DFT results

Compound; Space group; Case; Functional; Remark; Result; measured
In5Ga3Se4S4; P1; -; rVV10; -; "calculated widest gap in the density of states around E_F 0.295 eV; calculated occupied-unoccupied gap 0.295 eV"; -
alpha-P3N5; C2/c, #15; As on the P site (As_P) (site 2 of 2), with 16.7% arsenic; DFT (PBEsol); -; "calculated widest gap in the density of states around E_F 3.479 eV; calculated occupied-unoccupied gap 3.479 eV"; P3N5 (amorphous): optical gap = 5.1 eV (film, approximate value)
Ba3NiSb2O9; P-3m1; -; hybrid DFT (HSE06); -; "calculated widest gap in the density of states around E_F 1.996 eV; calculated occupied-unoccupied gap 1.996 eV; largest local magnetic moment (spin contribution) 1.759 μB"; -
tetragonal AcKCl4; P4/mmm, #123; neutral interstitial H atom (H_i), 24-atom supercell; HISS; -; "calculated widest gap in the density of states around E_F 5.543 eV; calculated occupied-unoccupied gap 5.543 eV; cell spin magnetic moment 1 μB; largest local magnetic moment (spin contribution) 0.910 μB"; -
tetragonal MnKRb2F6; I4/m, #87; -; HISS; doubtful; calculated widest gap in the density of states around E_F 5.003 eV; -
Zn2PN3; Cmc21; Sb substituting for N (next to 1 P), 1 in 18; DD-RSH-CAM; -; "calculated widest gap in the density of states around E_F 3.071 eV; calculated occupied-unoccupied gap 3.071 eV"; Zn2PN3 (Cmc21): optical gap = 3.7 eV (at an unstated temperature, by diffuse reflectance spectroscopy, on a powder)
orthorhombic ZrCs2Se3; Cmcm, #63; neutral missing Zr atom (V_Zr), 24-atom supercell; DFT (r2SCAN); -; "calculated widest gap in the density of states around E_F 0.702 eV; calculated occupied-unoccupied gap 0.702 eV"; -
TeS; P212121; neutral S-on-Te antisite (site 2 of 2), 32-atom cell; MN12-SX; -; "calculated widest gap in the density of states around E_F 1.706 eV; calculated occupied-unoccupied gap 1.706 eV"; -